We ran PBEsol on the (100) face of ThCo2As2 in No. 129 (film thickness 8.3 Å) and found that its calculated band gap is 0.00 eV.
When a neutral Al vacancy in RhCoAl2 in P4/mmm (32-atom cell, from the pure elements) is calculated with PBE, the defect formation energy is 2.84 eV.
When a sheet of 3R-NbSe2 in R3m (4 layers) is calculated with LDA, the calculated band gap is 0.00 eV. In experiments on bulk NbSe2 (2H, P63/mmc), the band gap is 0 eV (a metal, no gap).
When the (001) face of TiN (film thickness 10.5 Å) is calculated with PBE (remark: doubtful: it includes the strain energy of another functional's geometry), the E_surf is 1.29 J/m².
When Zn incorporated on the Co sublattice (Zn_Co) in TiMoCo in No. 46 (substitution level 1/8) is calculated with r²SCAN (remark: doubtful: it includes the strain energy of another functional's geometry), the substitution energy is 0.60 eV.
When TaNbCN in No. 8 is calculated with PET-OMAD-S (machine-learned potential), the bulk modulus is 285 GPa.
We ran PET-MAD-S 1.6 (machine-learned potential) on a neutral Sr-site vacancy (V_Sr) in SrN2 in No. 139 (24-atom cell, N-rich growth conditions) and found that its defect formation energy is 0.74 eV.
When Ga substituting for Ag (9-fold site) in MgYAg in P31m (1 in 9) is calculated with r²SCAN, the substitution energy is -0.93 eV.
We ran B3LYP on In2AsSb in No. 115 and found that its calculated band gap is 0.00 eV. In the lab, InAs0.50Sb0.50 (alloy, zinc blende, F-43m) shows a band gap of 0.11 eV (film, 5 K, magneto-infrared transmission).
We ran PET-OMat-S (machine-learned potential) on the (11-20) face of CuPt-ordered In2PAs (film thickness 6.3 Å) and found that its E_surf is 0.53 J/m².
We ran PBE on MnCr2S4 in No. 141 and found that its a-axis length is 7.102 Å and its c lattice constant is 10.04 Å.
When a neutral Al-site vacancy (V_Al) in MgInAlO4 in No. 160 (28-atom supercell, elemental reference states) is calculated with PBEsol, the defect formation energy is 11.77 eV.
We ran PBE on NbTi3Si4 in No. 47 and found that its N(E) within ~0.4 eV of E_F is 0.600 states/eV per atom.
We ran PBE+D3 on a neutral P interstitial in Ga4PAs3 in Amm2 (32-atom cell, from the pure elements) (remark: doubtful: it includes the strain energy of another functional's geometry) and found that its defect formation energy is 3.48 eV.
We ran LDA on the (110) face of galena (PbS) in No. 225 (film thickness 12.5 Å) and found that its E_surf is 0.50 J/m².
We ran PET-MAD-S 1.6+D3(BJ) (machine-learned potential) on an isolated sheet of Janus SnSSe (thickness of 5 layers) and found that its energy of cleavage is 0.32 J/m².